Simulation summary

With hybrid DFT (HSE06), we obtain for Rb2BeO2 in I4/mmm a calculated smallest valence-to-conduction band gap at the same k-point of 4.103 eV.

With DFT (r2SCAN), we obtain for Ti3ZrRu4 in Pmmm a bulk resistivity at room temperature of 6.3 μΩ cm.

With DFT (r2SCAN), we obtain for Y4SiGe3O14 in Pm a maximum zone-centre vibrational frequency of the computational cell of 967.9 1/cm and an enthalpy of mixing ΔH_mix from the P21/m end members Y2Si2O7 and Y2Ge2O7 of 1.972 meV/atom.

Calculations on SrCu3O4 in Cmmm with r2SCAN+D3(BJ)-ATM yield an E_f of -1.34 eV atom⁻¹.

Calculations on Cs2AuAs in Cmcm (at a pressure of 2 GPa) with DFT (PBEsol) yield a calculated electronic band gap of 0.57 eV.

Calculations on Mg5S4Te in I-4m2 with PBEsol+D3 yield a me* of 0.26 m0.

Calculations on Cs2OsO2Cl4 in C2/m with DFT (PBEsol) yield a lowest zone-centre optic mode frequency (negative when imaginary) of 25.53 1/cm, an average ε∞ of 3.246 and a long-wavelength index of refraction (isotropic average) of 1.802.

Calculations on CsCl-type VRu with revTPSS yield an average volume per atom of 13.2 Å³ per atom. Experiment gives VRu (Pm-3m) a volume of 13.50 Å³/atom (diffraction).

With r2SCAN+D3(BJ)+SOC, we obtain for IrAl7 in Cmmm a calculated electronic band gap of 0.00 eV.

Calculations on Ir4Bi4Se3S in R3 with DFT (r2SCAN) yield an average volume per atom of 20.9 Å³ per atom.

Calculations on MgHg2TeSSe in P21 with DFT (PBEsol) yield a mh* (harmonic average over directions) of 0.117 m0, a shear modulus (VRH average) of 14.01 GPa, a Young's modulus (Voigt–Reuss–Hill average) of 38.31 GPa, an isotropic Poisson ratio (VRH) of 0.367 and an aggregate compressional wave velocity VP of 3.213 km/s.

Calculations on Rb2AgSb in Cmcm with HLE17 (remark: doubtful) yield a mh* (harmonic average over directions) of 3.142 m0.